First-principles data

r2SCAN run on tetragonal CsO₂ finished: atomic volume = 23 Å3/atom; vs measured: volume = 24.55 Å³/atom (diffraction)
PBE run on SrPbZrTiO₆ in #25 finished: atomic volume = 14 Å3/atom
LDA run on GaP, -2% uniaxial strain along [110] finished: atomic volume = 20 Å3/atom; vs measured: unstrained GaP (F-43m): volume = 20.24 Å³/atom (diffraction)
PBEsol run on CrS₂ in #227, no spin finished: atomic volume = 15 Å3/atom
PET-OMAD-S (machine-learned potential) run on BaSr₄ in #166 finished: atomic volume = 53 Å3/atom
PBEsol run on Co₄NiSi₁₀ in #71, at 4 GPa finished: atomic volume = 12 Å3/atom
PBEsol+D3(BJ) run on alpha-B₆O, +1.6% uniaxial strain along [1-100] finished: atomic volume = 7 Å3/atom; vs measured: unstrained B6O (R-3m): volume = 7.34 Å³/atom (diffraction)
r2SCAN run on cuprostibite (Cu₂Sb), -0.75% biaxial strain in the (001) plane finished: atomic volume = 16 Å3/atom; vs measured: unstrained Cu2Sb (P4/nmm): volume = 16.28 Å³/atom (diffraction)
SevenNet-0+D3(BJ) (machine-learned potential) run on Hf3S4Se2 in P-3m1 finished: atomic volume = 22 Å3/atom
PBEsol run on AuAg₃ in #194 finished: atomic volume = 17 Å3/atom
r2SCAN run on PdPt₂Co₃O₆ in #12 finished: atomic volume = 10 Å3/atom
GFN1-xTB (tight binding) run on fluorite TiO₂, at 6 GPa finished: atomic volume = 9 Å3/atom; vs measured: TiO2 (P42/mnm) at ambient pressure: volume = 10.41 Å³/atom (diffraction)